First-principles data

## SrCoOS (Pmmm)
DFT (PBE) results
lattice constant a: 3.879 angstrom
unit cell dimension b: 4.172 angstrom
c-axis lattice parameter: 4.556 angstrom
mass density: 4.383 g/cm^3
average nearest-neighbor distance: 2.251 angstrom
shortest center-to-vertex distance in the S coordination polyhedron: 2.278 angstrom

## GeSSe (No. 156)
DFT-LDA results
softest optical mode frequency at q = 0 (negative if unstable): 132.1 cm-1

## rocksalt ZrN, uniaxially strained by +1.5% along [001]
PET-OMAD-S (machine-learned potential) results
softest optical mode frequency at q = 0 (negative if unstable): 460.8 cm-1

## ordered Ge₀.₇₅Si₀.₂₅ (No. 156), (0001) in-plane biaxial strain of -4.5%
GFN1-xTB (tight binding) results
V/N: 22.3 Å3/atom

## Ti₂N₂O (No. 36), uniaxially strained by +1% along [100]
DFT (PBE) results
calculated minimum direct energy gap: 2.203 eV

## AlBN₂ (No. 115)
DFT (PBE) results
V/N: 8.2 Å3/atom

## Zn₂NI, 2D form
WC results
remark: doubtful
CBM depth below vacuum: 3.97 eV

## SnPt3Se8, sheet
DFT (PBEsol) results
E_vac − E_VBM: 5.54 eV

## Co₃PdSi₄ (No. 146)
DFT (PBEsol) results
lattice constant a: 6.338 angstrom
c-axis lattice parameter: 7.893 angstrom
mass density: 7.175 g/cm^3
average nearest-neighbor distance: 2.338 angstrom

## ordered K₀.₅Li₀.₅Se (No. 194)
DFT (PBEsol) results
V/N: 25.6 Å3/atom

## CuFe₂Co₂Ni₇ (No. 115)
DFT (PBEsol) results
V/N: 10.6 Å3/atom

## Mn3O4 (I41/amd), +1% biaxial strain in the (100) plane
SevenNet-0 (machine-learned potential) results
remark: not the ground state
E(ε) − E(0): 1.356 meV/atom
direction-averaged in-plane stress σ_ip (positive for tension): 1.817 GPa

## ordered AlAs₀.₂₅Sb₀.₇₅ (No. 160)
PET-OMat-S (machine-learned potential) results
stiffness matrix element C44: 26.44 GPa
polycrystalline Poisson's ratio ν (Hill average): 0.260
theoretical Vickers hardness (H_v, empirical model): 4.484 GPa
longitudinal sound velocity v_l (polycrystalline): 4.792 km s⁻¹
transverse sound velocity v_t of the polycrystalline aggregate: 2.728 km s⁻¹
θ_D from elastic constants: 295.5 K

## SrAu₂ (No. 191)
DFT (PBE) results
remark: without LO-TO splitting
top zone-centre optical mode: 115 cm-1

## delta-TiH2 (Fm-3m)
DFT-LDA results
V/N: 6.8 Å3/atom
expt.: volume 7.42 Å³/atom (diffraction)

## Ca2Ta2O7 (Fd-3m), +0.75% biaxial strain in the (111) plane
DFT (PBEsol) results
V/N: 13.0 Å3/atom
expt.: unstrained Ca2Ta2O7 (Fd-3m): volume 12.67 Å³/atom (diffraction)